1. fcc Ca in Fm-3m, +3% shear deformation between [001] and [110]: DFT-PBEsol resistivity ρ at 300 K 9.8 uOhm cm [observed: unstrained Ca (Fm-3m): resistivity 3.42 μΩ cm (298 K)]
2. TaNb2C3 in P-3m1: DFT-PBEsol resistivity ρ at 300 K 19.1 uOhm cm
3. CsCl-type SiRu in Pm-3m: DFT (r2SCAN) resistivity ρ at 300 K 4.6 uOhm cm
4. tr3-CaSi2, at p = 1 GPa: DFT-PBEsol resistivity ρ at 300 K 34.0 uOhm cm [observed: CaSi2 (3-layer polytype, R-3m) at ambient pressure: resistivity 33.2 μΩ cm (polycrystal, 273 K)]
5. L12 In3Y, using the YSn3 cell parameters: DFT (r2SCAN) resistivity ρ at 300 K 15.7 uOhm cm [observed: unstrained In3Y (Pm-3m): resistivity 8 μΩ cm (single crystal, 295 K, four-wire resistance)]
6. 4H-Ag in P63/mmc: DFT-PBEsol resistivity ρ at 300 K 1.9 uOhm cm [observed: Ag (Fm-3m): resistivity 1.59 μΩ cm (DC)]
7. Cu in Fm-3m, ε_biax = -0.8% in the (001) plane: DFT (r2SCAN) resistivity ρ at 300 K 1.7 uOhm cm [observed: unstrained Cu (fcc, Fm-3m): resistivity 1.7 μΩ cm (bulk)]
8. L12 Pt3Sc, ε_[001] = +1.5%, uniaxial: DFT-PBEsol resistivity ρ at 300 K 15.6 uOhm cm
9. MoSi2-type Ti2Pd in I4/mmm, -0.75% biaxial strain in the (001) plane: DFT-PBEsol resistivity ρ at 300 K 15.3 uOhm cm
10. Al in Fm-3m: DFT (r2SCAN) resistivity ρ at 300 K 2.1 uOhm cm [observed: resistivity 2.7 μΩ cm (fcc, bulk)]
11. epsilon-TiH2 in I4/mmm, +1.12% shear deformation between [001] and [110]: DFT-PBEsol resistivity ρ at 300 K 23.8 uOhm cm [observed: unstrained TiH2 (Fm-3m): resistivity 71 μΩ cm (polycrystal, 298 K, AC impedance at 10 Hz)]
12. rock-salt TiC in Fm-3m: DFT-PBEsol resistivity ρ at 300 K 12.4 uOhm cm [observed: resistivity 52 μΩ cm (NaCl type, 298 K)]
13. B2 AlRh, ε_[111] = -0.5%, uniaxial: DFT-PBEsol resistivity ρ at 300 K 4.3 uOhm cm
14. PdHf2 in I4/mmm, using the Hf2Au cell parameters: DFT-PBEsol resistivity ρ at 300 K 31.2 uOhm cm
15. WV2 in Fd-3m: DFT-PBEsol resistivity ρ at 300 K 16.1 uOhm cm
16. B2 RuTi, ε_biax = +3% in the (110) plane: DFT-PBEsol resistivity ρ at 300 K 6.1 uOhm cm
17. TaTiC2 in P4/mmm: DFT-PBEsol resistivity ρ at 300 K 13.6 uOhm cm
18. Pd in Fm-3m, -1.2% uniaxial strain along [001]: DFT (r2SCAN) resistivity ρ at 300 K 9.6 uOhm cm [observed: unstrained Pd (Fm-3m): resistivity 11 μΩ cm (293 K)]
19. Lu in P63/mmc, +2% biaxial strain in the (0001) plane: DFT (r2SCAN) resistivity ρ at 300 K 46.9 uOhm cm [observed: unstrained Lu (hcp, P63/mmc): resistivity 58.2 μΩ cm (298 K)]
20. IrAl2Nb in P4/mmm: DFT-PBEsol resistivity ρ at 300 K 19.9 uOhm cm
21. TiMo2Al in P4/mmm: DFT (r2SCAN) resistivity ρ at 300 K 19.0 uOhm cm
22. rock-salt ZrN in Fm-3m, at 7.5 GPa: DFT (r2SCAN) resistivity ρ at 300 K 12.9 uOhm cm [observed: ZrN (fcc, Fm-3m) at ambient pressure: resistivity 21 μΩ cm]
23. MoTiGe2 in P4mm: DFT-PBEsol resistivity ρ at 300 K 15.3 uOhm cm
24. BaSi in Cmcm: DFT-PBEsol (remark: doubtful) resistivity ρ at 300 K 63.3 uOhm cm